{"compound": "NiS2", "space_group": "P-3m1", "system": "on the lattice of NiSe2", "method": "DFT-LDA", "remark": "without LO-TO splitting", "ω_max(Γ) [cm-1]": 311, "lab value": "unstrained NiS2 (Pa-3): highest zone-centre phonon 490 cm⁻¹ (Raman)"}
{"compound": "ordered Hf0.2Zr0.8S0.6Se1.4", "space_group": "P3m1, No. 156", "system": "uniaxially strained by +3% along [11-20]", "method": "r2SCAN+D3(BJ)", "remark": "without LO-TO splitting", "ω_max(Γ) [cm-1]": 316}